Pb2Ag2SeTeF2 in P4mm
functional: LDA
m_h* (harmonic average over directions): 0.325 m0

AlAs in Pa-3, on the lattice of GaAs
functional: GFN1-xTB (tight binding)
remark: without LO-TO splitting
highest Γ-point phonon frequency: 311 1/cm
observed: unstrained AlAs (zinc blende, F-43m): highest zone-centre phonon = 363 cm⁻¹ (Raman)

rhombohedral Sc2SbS in R3m
functional: PET-MAD-S 1.6 (machine-learned potential)
C44: 43.26 GPa
VRH Poisson's ratio: 0.259
polycrystalline P-wave velocity: 5.270 km/s
shear sound speed (polycrystalline): 3.007 km/s
Θ_D (elastic): 355.0 K

rhombohedral Pb4GeCSn2 in R3m
functional: r²SCAN
ΔE_f: 0.6 eV per atom

MnFeAl3 in Cmcm
functional: LDA+SOC
DOS within ~0.4 eV of E_F: 0.903 states/eV per atom
largest local magnetic moment (spin contribution): 1.073 μB
largest orbital moment magnitude on any atom: 0.031 μB

Y3CuZn2Al3 in P-62m
functional: PET-OMAD-S (machine-learned potential)
modulus of rigidity (Hill average): 46.66 GPa
VRH Young's modulus: 115.7 GPa
C11: 124.5 GPa
C12: 38.56 GPa
C13: 57.40 GPa
C33: 112.5 GPa

orthorhombic Mg2C3 (magnesium sesquicarbide) in Pnnm, +2.25% shear deformation between [001] and [010]
functional: GGA-PBEsol
computed band gap E_g: 1.6 eV

rock-salt GaP in Fm-3m
functional: LDA
cell volume per atom: 16 Å³ per atom
observed: GaP (F-43m): volume = 20.24 Å³/atom (diffraction)

Pd in Fm-3m, +0.75% biaxial strain in the (111) plane
functional: GGA-PBEsol
ρ_0λ within the basal plane: 4.181 10⁻¹⁶ Ω m²
ρλ figure of merit for c-axis transport: 3.723 10⁻¹⁶ Ω m²
strain energy E_s: 1.511 meV per atom
mean biaxial stress (tension positive): 2.165 GPa

tetragonal TiPt4Al3 in P4/mmm
functional: r²SCAN
DOS within ~0.2 eV of E_F: 0.453 states/eV per atom

ErFe2Si2 in I4/mmm, +1% biaxial strain in the (001) plane
functional: r²SCAN
remark: doubtful: the cell isn't fully relaxed
cell volume per atom: 15 Å³ per atom

monoclinic SrSnO3 (strontium stannate) in C2/m
functional: GW (G0W0@r²SCAN)
computed band gap E_g: 4.1 eV
observed: SrSnO3 (Pnma): band gap = 4.0 eV (approximate value)